DFT results

KBBF (KBe2BO3F2), (0001) plane strained biaxially by -2.25%, remaining dimensions unchanged by DFT (PBE) → lowest optical phonon at the zone centre (negative if imaginary) 61.29 cm⁻¹, mean electronic relative permittivity 2.176, long-wavelength refractive index (mean over directions) 1.475, birefringence (extraordinary less ordinary index) -0.084; vs observed: unstrained KBe2BO3F2 (R32): refractive index = 1.487 (at 400 nm, in the basal plane), size of the birefringence = 0.0848 (single crystal, at 546 nm)
Mg3ZnS4 (Cm, No. 8) by DFT (PBE) → volume 22 Å³/atom
HfNiGeSi (Pm, No. 6), ε_biax = +1.2% in the (001) plane by PET-OMat-S (machine-learned potential) → energy relative to the unstrained cell 2.143 meV/atom, mean in-plane stress, positive in tension 1.740 GPa
Ba3Al2Si2 (Immm, No. 71) by rVV10 (remark: doubtful: it includes the strain energy of another functional's geometry) → formation energy -0.4 eV/atom
Sr2HfPbO6 (P4/mmm, No. 123) by DFT (PBEsol) → calculated smallest direct gap 1.401 eV
HfZrNbN3 (P3m1, No. 156) by DFT (PBE) → lattice constant a 3.203 Å, lattice constant c 15.61 Å, density 9.692 g/cm³, mean distance to the nearest neighbour 2.247 Å, shortest distance from N to its first shell of neighbours 2.220 Å, longest distance from N to its first shell of neighbours 2.317 Å
α-SnSe (Pnma), +1.5% uniaxial strain along [100] by hybrid DFT (HSE06) (remark: doubtful: the k-points may have missed a band edge, or a crossing of bands) → calculated smallest direct gap 1.290 eV; vs observed: unstrained SnSe (orthorhombic layered Pmcn, Pnma): smallest direct gap = 1.05 eV (300 K, polarised white-light reflection/transmission)
Dy2MnCu6Zn3 (P2/m) by DFT (PBE) → lattice constant a 5.092 Å, lattice constant b 4.187 Å, lattice constant c 8.906 Å, β of the conventional cell 90.10 °
LaYO3 (P3m1), +1.2% uniaxial strain along [1-100] by DFT (PBE) → energy relative to the unstrained cell 0.172 meV/atom, uniaxial stress, positive in tension 0.336 GPa
NiVBiO6 (Cc, No. 9) by DFT (PBE) → largest spin moment on one atom 0.937 μB
KSrCO3F (P-6m2, No. 187), ε_biax = -2% in the (0001) plane by DFT (PBE) → volume 16 Å³/atom; vs observed: unstrained KSrCO3F (P-6m2): volume = 16.07 Å³/atom (293 K, diffraction)
Sr2RuBiO6 (P4/mmm, No. 123), fixed Sr2RuNbO6 cell by DFT (PBE) → net magnetic moment 0.2 μB/atom
Pd (Fm-3m) by DFT (PBE) → elastic constant C44 63.80 GPa, Poisson's ratio (Hill average) 0.381, longitudinal speed of sound in a polycrystal 4.431 km/s, transverse speed of sound in a polycrystal 1.943 km/s, elastic Debye temperature 263.1 K; vs observed: C44 = 71.37 GPa (single crystal, 293 K, ultrasonic), Poisson's ratio = 0.39 (polycrystal, 295 K), longitudinal speed of sound = 4540 m/s (fcc, 293 K), transverse speed of sound = 1900 m/s (fcc), Debye temperature = 274 K (fcc)
MoRe3S4Te4 (R3m, No. 160), (0001) plane strained biaxially by +3%, remaining dimensions unchanged by SevenNet-l3i5 (machine-learned potential) → energy relative to the unstrained cell 13.65 meV/atom, mean in-plane stress, positive in tension 3.116 GPa
NbW2C3 (P63/mmc, No. 194) by PET-OMat-S (machine-learned potential) → shear modulus (Hill average) 72.53 GPa, Young's modulus (Hill average) 198.9 GPa, Poisson's ratio (Hill average) 0.371
Sr2HfZrO6 (Fm-3m, No. 225), under 5 GPa by LDA (VWN) → calculated smallest direct gap 3.497 eV
Gd2O2Se (P-3m1, No. 164), uniaxially strained by -2.4% along [0001] by DFT (PBE) → mean electron effective mass 1.65 m_e
CsCdI2Br (Pmmm) by PET-MAD-S 1.6 (machine-learned potential) (remark: without LO-TO splitting) → highest zone-center phonon frequency 150 cm-1
GaAlP2 (P-4m2, No. 115), ε_biax = -1% in the (001) plane by GFN1-xTB (tight binding) → volume 22 Å³/atom
cubic perovskite MgSnO3 by HSE06@PBE → calculated band gap 2.4 eV; vs observed: MgSnO3 (phase not stated): optical gap = 3.38 eV (film, direct allowed, spray-deposited from 1:1 Mg:Sn solution, annealed at 500 C, Tauc plot)
ScSn3Ge4 (Pm-3m, No. 221) by DFT (LDA) → shear modulus (Hill average) 14.81 GPa, Young's modulus (Hill average) 41.52 GPa, elastic constant C11 133.9 GPa, elastic constant C12 38.08 GPa, elastic constant C44 4.84 GPa
Co3PdPt2 (P3m1, No. 156) by DFT (PBE) → volume 14 Å³/atom
Sr3HfMn2O9 (P4/mmm, No. 123) by CHGNet 0.3.0 (machine-learned potential) (remark: not the ground state) → lowest optical phonon at the zone centre (negative if imaginary) -126.4 cm⁻¹
Ba4Ti3O10 (Cmce, No. 64), uniaxially strained by -1.5% along [010] by rigid-ion Morse (force field) (remark: doubtful) → energy relative to the unstrained cell 2.056 meV/atom, uniaxial stress, positive in tension -3.242 GPa
rhombohedral perovskite KNbO3 by DFT (PBEsol) → density 4.659 g/cm³, mean distance to the nearest neighbour 2.073 Å, lattice constant a 5.657 Å, lattice constant c 6.946 Å, mean distance from the K site to its 6 nearest neighbours 2.792 Å; vs observed: KNbO3 (distorted perovskite, Amm2): density = 4.62 g/cm³
Pb2Ge2SSe7 (Cm, No. 8), fixed Sn2Ge2SSe7 cell by r2SCAN+rVV10 → density of states within about 0.4 eV of the Fermi level 0.368 states/eV per atom
Zr2FePt3 (R-3m, No. 166), [0001]–[1-100] shear strain: +3.6% by DFT (PBEsol) → mean distance to the nearest neighbour 2.664 Å, shortest distance from Zr to its first shell of neighbours 2.923 Å, longest distance from Zr to its first shell of neighbours 3.194 Å
Ca2CuO2Br2, sheet, +0.8% biaxial strain in its plane by DFT (r2SCAN) (remark: without LO-TO splitting) → highest zone-center phonon frequency 595 cm-1
BaY2Zr (P-6m2, No. 187), uniaxially strained by +0.5% along [1-100] by PET-MAD-S 1.6 (machine-learned potential) → volume 34 Å³/atom
rock-salt InN (Fm-3m), +0.75% shear strain between [110] and [001] by DFT (PBEsol) → mean distance to the nearest neighbour 2.320 Å, shortest distance from N to its first shell of neighbours 2.320 Å, longest distance from N to its first shell of neighbours 2.320 Å
In4GaAl3N8 (Cm, No. 8), ε_biax = -0.5% in the (001) plane by DFT (PBE) → lattice constant a 22.46 Å, lattice constant b 3.330 Å, lattice constant c 5.866 Å, density 5.646 g/cm³, mean distance to the nearest neighbour 1.982 Å, shortest distance from Ga to its first shell of neighbours 1.973 Å
TaNbN2 (Pmm2, No. 25), ε_biax = +2.4% in the (100) plane by DFT (PBE) → lattice constant a 2.868 Å, lattice constant b 3.028 Å, lattice constant c 15.73 Å, density 11.01 g/cm³, mean distance to the nearest neighbour 2.255 Å, shortest distance from Ta to its first shell of neighbours 2.237 Å